First-principles data

Within DFT (PBEsol), NaCl-type MgSe is found to have a shear modulus (VRH average) of 44.66 GPa, a modulus of elasticity (Hill average) of 109.2 GPa, a stiffness matrix element C11 of 128.4 GPa, a stiffness matrix element C12 of 33.98 GPa and a stiffness matrix element C44 of 43.04 GPa.
HfZr3O8 (space group Immm) was studied in SevenNet-l3i5+D3(BJ) (machine-learned potential), where its shear modulus (VRH average) equals 86.63 GPa and its modulus of elasticity (Hill average) equals 227.9 GPa.
AlB4Sb5 (space group R3m) was studied in PET-MAD-S 1.6 (machine-learned potential), where its shear modulus (VRH average) equals 56.84 GPa, its modulus of elasticity (Hill average) equals 139.5 GPa, its stiffness matrix element C11 equals 160.0 GPa, its stiffness matrix element C12 equals 37.42 GPa, its stiffness matrix element C13 equals 43.54 GPa and its stiffness matrix element C33 equals 202.1 GPa.
BaPbSn2O6 (space group Pmm2) was studied in MACE-MPA-0 (machine-learned potential), where its shear modulus (VRH average) equals 73.35 GPa, its modulus of elasticity (Hill average) equals 182.6 GPa, its Poisson's ratio (Voigt–Reuss–Hill average) equals 0.244, its polycrystalline longitudinal sound velocity equals 5.290 km/s, its v_t (polycrystal) equals 3.077 km/s and its Debye temperature from elastic wave velocities equals 416.5 K.
GaAlBSb3 (space group C222_1) was studied in MACE-MPA-0 (machine-learned potential), where its shear modulus (VRH average) equals 25.08 GPa, its modulus of elasticity (Hill average) equals 65.91 GPa, its Poisson's ratio (Voigt–Reuss–Hill average) equals 0.314, its empirically estimated Vickers hardness equals 3.788 GPa, its polycrystalline longitudinal sound velocity equals 4.254 km/s and its v_t (polycrystal) equals 2.217 km/s.
Within GFN1-xTB (tight binding), Al3PAs2 (space group P3m1) (on the lattice of Ga3PAs2) is found to have a shear modulus (VRH average) of 27.59 GPa, a modulus of elasticity (Hill average) of 68.02 GPa, a stiffness matrix element C11 of 84.54 GPa, a stiffness matrix element C12 of 25.28 GPa, a stiffness matrix element C13 of 18.58 GPa and a stiffness matrix element C33 of 88.21 GPa.
Hf3Ge3N8 (space group C2) was studied in PET-MAD-S 1.6 (machine-learned potential), where its shear modulus (VRH average) equals 57.61 GPa, its modulus of elasticity (Hill average) equals 153.2 GPa, its Poisson's ratio (Voigt–Reuss–Hill average) equals 0.329, its polycrystalline longitudinal sound velocity equals 5.229 km/s, its v_t (polycrystal) equals 2.639 km/s and its Debye temperature from elastic wave velocities equals 380.5 K.
Within SevenNet-l3i5 (machine-learned potential), Nb3V3As2 (space group R32) is found to have a shear modulus (VRH average) of 81.36 GPa, a modulus of elasticity (Hill average) of 216.4 GPa, a stiffness matrix element C11 of 317.8 GPa, a stiffness matrix element C12 of 158.1 GPa, a stiffness matrix element C13 of 163.5 GPa and a stiffness matrix element C33 of 300.8 GPa.
Experimentally, SnS (Pnma) has a shear modulus of 23.11 GPa (polycrystal, 97% dense, ultrasonic speeds), a Young's modulus of 39.6 GPa (ultrasonic pulse echo) and a Poisson's ratio of 0.251 (polycrystal, 97% dense, ultrasonic longitudinal and transverse speeds). rock-salt SnS (space group Fm-3m) was studied in DFT-LDA, where its shear modulus (VRH average) equals 35.04 GPa, its modulus of elasticity (Hill average) equals 89.30 GPa, its stiffness matrix element C11 equals 167.7 GPa, its stiffness matrix element C12 equals 15.07 GPa, its stiffness matrix element C44 equals 19.54 GPa and its Poisson's ratio (Voigt–Reuss–Hill average) equals 0.274.
Within PET-OMat-S (machine-learned potential), TaVMoO8 (space group P1) (P1 order with 100% unlike pairs) is found to have a shear modulus (VRH average) of 53.48 GPa, a modulus of elasticity (Hill average) of 135.8 GPa, a Γ-point frequency of the computational cell's topmost phonon branch of 983.5 cm^-1, an energy relative to the Cm ordering of 4.203 meV atom⁻¹, a Poisson's ratio (Voigt–Reuss–Hill average) of 0.270 and a polycrystalline longitudinal sound velocity of 5.834 km/s.
Experimentally, GeTe (R3m) has a shear modulus of 23.4 GPa (ultrasonic pulse-echo time of flight) and a Young's modulus of 50.9 GPa (resonant ultrasound spectroscopy at room temperature). rhombohedral GeTe was studied in PET-OMAD-S (machine-learned potential), where its shear modulus (VRH average) equals 27.52 GPa, its modulus of elasticity (Hill average) equals 67.17 GPa, its stiffness matrix element C11 equals 88.27 GPa, its stiffness matrix element C12 equals 20.10 GPa, its stiffness matrix element C13 equals 27.53 GPa and its stiffness matrix element C33 equals 46.53 GPa.
HfTiVN3 (space group I4mm) was studied in MACE-MPA-0 (machine-learned potential), where its shear modulus (VRH average) equals 122.5 GPa, its modulus of elasticity (Hill average) equals 316.6 GPa, its stiffness matrix element C11 equals 454.0 GPa, its stiffness matrix element C12 equals 198.3 GPa, its stiffness matrix element C13 equals 152.4 GPa and its stiffness matrix element C33 equals 389.1 GPa.
Within PET-OMat-S (machine-learned potential), Nb5P6 (space group P6_3/mcm) is found to have a shear modulus (VRH average) of 54.50 GPa, a modulus of elasticity (Hill average) of 141.3 GPa, a stiffness matrix element C11 of 173.2 GPa, a stiffness matrix element C12 of 79.29 GPa, a stiffness matrix element C13 of 92.34 GPa and a stiffness matrix element C33 of 168.6 GPa.
Ga8P3NAs4 (space group R3m) was studied in DFT (PBEsol) (remark: doubtful), where its shear modulus (VRH average) equals 47.61 GPa, its modulus of elasticity (Hill average) equals 119.2 GPa, its stiffness matrix element C11 equals 151.4 GPa, its stiffness matrix element C12 equals 47.77 GPa, its stiffness matrix element C13 equals 39.07 GPa and its stiffness matrix element C33 equals 166.2 GPa.
cubic perovskite CsSrF3 was studied in PET-MAD-S 1.6 (machine-learned potential), where its shear modulus (VRH average) equals 21.92 GPa, its modulus of elasticity (Hill average) equals 56.35 GPa, its stiffness matrix element C11 equals 99.31 GPa, its stiffness matrix element C12 equals 16.06 GPa, its stiffness matrix element C44 equals 13.84 GPa and its Poisson's ratio (Voigt–Reuss–Hill average) equals 0.286.
CoNbAl6 (space group C2/m) was studied in PET-OMat-S (machine-learned potential), where its shear modulus (VRH average) equals 63.06 GPa and its modulus of elasticity (Hill average) equals 161.4 GPa.
Within PET-MAD-S 1.6 (machine-learned potential), In5PBiSb3 (space group R3m) is found to have a shear modulus (VRH average) of 21.20 GPa, a modulus of elasticity (Hill average) of 54.82 GPa, a stiffness matrix element C11 of 75.79 GPa, a stiffness matrix element C12 of 29.16 GPa, a stiffness matrix element C13 of 26.12 GPa and a stiffness matrix element C33 of 83.32 GPa.
Within EAM (force field), PtCu2Al2 (space group R3m) (remark: doubtful: it relaxed to a cell whose proportions differ from the given one's by over 8%) is found to have a shear modulus (VRH average) of 38.18 GPa, a modulus of elasticity (Hill average) of 103.5 GPa, a stiffness matrix element C11 of 190.9 GPa, a stiffness matrix element C12 of 100.1 GPa, a stiffness matrix element C13 of 76.54 GPa and a stiffness matrix element C33 of 183.9 GPa.
wurtzite SiGe (space group P6_3mc) was studied in GFN1-xTB (tight binding), where its shear modulus (VRH average) equals 37.78 GPa, its modulus of elasticity (Hill average) equals 97.18 GPa, its relative energy E_rel (reference: Imm2 structure) equals 25.14 meV atom⁻¹, its Poisson's ratio (Voigt–Reuss–Hill average) equals 0.286 and its empirically estimated Vickers hardness equals 5.705 GPa.
Within PET-OMat-S (machine-learned potential), TaZn2 (space group Cmmm) is found to have a shear modulus (VRH average) of 78.88 GPa and a modulus of elasticity (Hill average) of 196.5 GPa.
Ca6SnBiN2 (space group Fm-3m) was studied in PET-OMat-S (machine-learned potential), where its shear modulus (VRH average) equals 42.29 GPa, its modulus of elasticity (Hill average) equals 101.2 GPa, its stiffness matrix element C11 equals 104.8 GPa, its stiffness matrix element C12 equals 30.81 GPa, its stiffness matrix element C44 equals 46.23 GPa and its Poisson's ratio (Voigt–Reuss–Hill average) equals 0.196.
HfSi4C5 (space group R3m) was studied in GFN1-xTB (tight binding), where its shear modulus (VRH average) equals 44.30 GPa, its modulus of elasticity (Hill average) equals 122.3 GPa, its stiffness matrix element C11 equals 330.5 GPa, its stiffness matrix element C12 equals 106.1 GPa and its stiffness matrix element C13 equals 79.83 GPa.
BaMgF2I2 (space group Cm) was studied in PET-MAD-S 1.6 (machine-learned potential), where its shear modulus (VRH average) equals 10.95 GPa, its modulus of elasticity (Hill average) equals 29.12 GPa, its Poisson's ratio (Voigt–Reuss–Hill average) equals 0.329, its polycrystalline longitudinal sound velocity equals 3.073 km/s, its v_t (polycrystal) equals 1.551 km/s and its Debye temperature from elastic wave velocities equals 171.4 K.
Within SevenNet-0 (machine-learned potential), SnCdSi2O6 (space group C2/c) is found to have a shear modulus (VRH average) of 36.95 GPa, a modulus of elasticity (Hill average) of 96.44 GPa, a Poisson's ratio (Voigt–Reuss–Hill average) of 0.305, a polycrystalline longitudinal sound velocity of 5.247 km/s, a v_t (polycrystal) of 2.778 km/s and a Debye temperature from elastic wave velocities of 390.2 K.